DFT results

1. tetragonal Mg3Y4Al (P4/mmm): DFT-PBEsol c33 60.25 GPa, c44 53.10 GPa, Poisson's ratio νH in the Hill approximation 0.268, longitudinal wave velocity of the polycrystalline aggregate 4.772 km s⁻¹, aggregate shear-wave velocity VS 2.687 km s⁻¹, Debye characteristic temperature from elastic data 302.3 K
2. rhombohedral Ca2Zn3S5 (R3m): DFT-PBEsol mh* (harmonic average over directions) 0.597 m_e
3. W2Ag2CuAl3 (P4mm): DFT (LDA) electronic density of states near the Fermi level (within about 0.2 eV) 0.528 states/eV per atom
4. Ti2Pt2Ni2InAl (P-4m2), +1% uniaxial strain along [001], other dimensions held: DFT-r2SCAN electronic density of states near the Fermi level (within about 0.2 eV) 0.770 states/eV per atom
5. trigonal ScAlPAs (P3m1): DFT-HSE06 calculated E_gap 2.1 eV
6. rhombohedral MgSc2O (R3m): MACE-MPA-0 (machine-learned potential) c44 19.41 GPa, Poisson's ratio νH in the Hill approximation 0.314, longitudinal wave velocity of the polycrystalline aggregate 6.366 km s⁻¹, aggregate shear-wave velocity VS 3.312 km s⁻¹, Debye characteristic temperature from elastic data 427.0 K
7. orthorhombic BaCa2O3 (Immm): AM05 (remark: doubtful) conduction-band effective mass 0.50 m_e
8. cubic Mg2AuRh (Fm-3m): DFT-r2SCAN V/N 16 A^3/atom
9. trigonal RbLiGeF6 (P312), applied [0001]–[1-100] shear of +3.6%: DFT-HSE06 calculated smallest valence-to-conduction band gap at the same k-point 8.757 eV
10. rhombohedral ordered CoPSe0.75S0.25 (R3): HLE16 mh* (harmonic average over directions) 0.400 m_e
11. cubic HfPdAgAl (F-43m): LAK E_f -0.3 eV per atom
12. RuRh2In (Fm-3m): DFT-r2SCAN (remark: without LO-TO splitting) highest phonon wavenumber at q = 0 (without LO–TO splitting) 190 cm-1
13. orthorhombic ordered Ba0.25Sr0.75HN (Imm2): DFT-r2SCAN mh* (harmonic average over directions) 1.047 m_e, maximum phonon frequency at Γ (simulation cell) 3272 cm-1, SrHN–BaHN mixing energy (Cmcm endmembers as reference) 13.16 meV atom⁻¹
14. NbAs2 (C2/m), +3% biaxial strain in the (100) plane, other dimensions held: HISS+SOC calculated E_gap 0.0 eV [experiment: unstrained NbAs2 (C2/m): band gap = 0 eV (a metal, no gap)]
15. TaAgZnIn (P4mm): DFT-r2SCAN V/N 17 A^3/atom
16. orthorhombic Hf2ZrCN2 (Fmmm): optB86b-vdW electronic density of states near the Fermi level (within about 0.4 eV) 0.234 states/eV per atom